Simulation summary

We ran optB88-vdW on bcc Li and found that its aggregate shear modulus is 4.46 GPa, its polycrystalline elastic modulus E is 12.1 GPa, its ν (polycrystalline) is 0.355, its elastic stiffness coefficient c11 is 14.9 GPa, its elastic stiffness coefficient c12 is 13.4 GPa and its elastic stiffness coefficient c13 is 13.4 GPa. In experiments on it, the shear modulus is 4.22 GPa, the Young's modulus is 11.7 GPa (bcc), the Poisson's ratio is 0.359 (bcc), the C11 is 13.4 GPa (bcc, single crystal, 195 K, adiabatic) and the C12 is 11.44 GPa (bcc, single crystal, 298 K).
When rhombohedral GeTe is calculated with r²SCAN, the aggregate shear modulus is 23.7 GPa, the polycrystalline elastic modulus E is 56.9 GPa, the ν (polycrystalline) is 0.201, the elastic stiffness coefficient c11 is 90.5 GPa, the elastic stiffness coefficient c12 is 19.6 GPa and the elastic stiffness coefficient c13 is 17.9 GPa. In experiments on it, the shear modulus is 23.4 GPa (ultrasonic pulse-echo time of flight), the Young's modulus is 58.5 GPa (rhombohedral, ceramic, 300 K, derived from ultrasonic sound velocities) and the Poisson's ratio is 0.27 (resonant ultrasound spectroscopy at room temperature).
We ran LAK on rock-salt LiCl and found that its aggregate shear modulus is 22.6 GPa, its polycrystalline elastic modulus E is 56.0 GPa, its ν (polycrystalline) is 0.238, its elastic stiffness coefficient c11 is 57.8 GPa, its elastic stiffness coefficient c12 is 24.6 GPa and its elastic stiffness coefficient c13 is 24.6 GPa. Experiment gives LiCl (Fm-3m) a shear modulus of 19.23 GPa (rock salt, 295 K, Hill average of single-crystal constants, ultrasonic pulse), a Young's modulus of 47.97 GPa (NaCl structure, polycrystal, 298 K, Voigt-Reuss-Hill average of single-crystal constants, from single-crystal elastic constants), a Poisson's ratio of 0.217 (rock salt, 300 K, Hill average of single-crystal constants, ultrasonic pulse), a C11 of 49.43 GPa (NaCl structure, single crystal, 298 K, adiabatic, ultrasonic) and a C12 of 22.8 GPa (rock-salt, single crystal, 298 K).